First-principles data

| formula | symmetry | system | measured | method | volume [Å³/atom] |
|---|---|---|---|---|---|
| monoclinic arsenic telluride | - | - | volume 28.45 Å³/atom (diffraction) | rVV10 | 30.4 |
| rhombohedral Y$_{2}$SH$_{4}$ | R$\bar{3}$m | - | - | HSEsol | 11.5 |
| BaCa3O4 | Cmmm | - | - | SevenNet-l3i5+D3(BJ) (machine-learned potential) | 15.8 |
| orthorhombic ZnInNO | Pmc2$_{1}$ | - | - | PET-OMat-S (machine-learned potential) | 14.4 |
| PbMg4TeS2Se2 | Cm | - | - | SOGGA | 21.8 |
| tetragonal YHfIr$_{2}$Al | I$\bar{4}$m2 | - | - | AM05 | 19.2 |
| tetragonal Ag$_{2}$AuCu | P4/mmm | - | - | PBEsol | 15.4 |
| MgSc2Al | Fm-3m | - | - | PET-OMAD-S (machine-learned potential) | 20.3 |
| Mg5S4Te | I-4m2 | +2.25% biaxial strain in the (001) plane | - | HISS | 24.6 |
| orthorhombic CaHN | Pnma | - | - | PET-MAD-S 1.6 (machine-learned potential) | 11.3 |
| monoclinic VAu$_{4}$ | C2/m | - | - | HSE06 | 17.2 |
| rhombohedral yttrium oxyiodide | R$\bar{3}$m | - | - | r²SCAN+rVV10 | 23.4 |
| rhombohedral Al$_{2}$In$_{3}$P$_{4}$Sb | R3m | - | - | PBEsol | 24.9 |
| InClBr2 | P1 | - | - | PET-MAD-S 1.6+D3(BJ) (machine-learned potential) | 29.7 |
| α-molybdenum ditelluride | - | at 1 GPa | MoTe2 (P63/mmc) at ambient pressure: volume 24.96 Å³/atom (diffraction) | rev-vdW-DF2 | 25.0 |
| PbGe8Si3 | P3m1 | at 2 GPa | - | GFN1-xTB (tight binding) | 24.3 |
| hexagonal RbAcTe$_{2}$ | P6$_{3}$/mmc | - | - | r²SCAN+D4+SOC | 43.4 |
| orthorhombic Al$_{4}$NAs$_{3}$ | Amm2 | +1% biaxial strain in the (010) plane | - | HSE06 | 19.4 |
| rhombohedral Mg$_{2}$SnGeSe$_{6}$ | R3 | - | - | SevenNet-l3i5 (machine-learned potential) | 24.4 |
| tetragonal In$_{4}$NAs$_{2}$Sb | I$\bar{4}$ | - | - | PET-MAD-S 1.6 (machine-learned potential) | 25.9 |
| tetragonal WPd$_{3}$ | I4/mmm | -1% uniaxial strain along [110] | - | r2SCAN | 14.7 |
| hexagonal HfNi$_{6}$Sn | P$\bar{6}$m2 | - | - | PBEsol | 12.4 |
| tetragonal Mg$_{3}$SnS$_{4}$ | P4/mmm | - | - | r2SCAN | 19.7 |
| tetragonal Pb$_{5}$C$_{4}$Ge | I$\bar{4}$m2 | - | - | PET-MAD-S 1.6 (machine-learned potential) | 21.3 |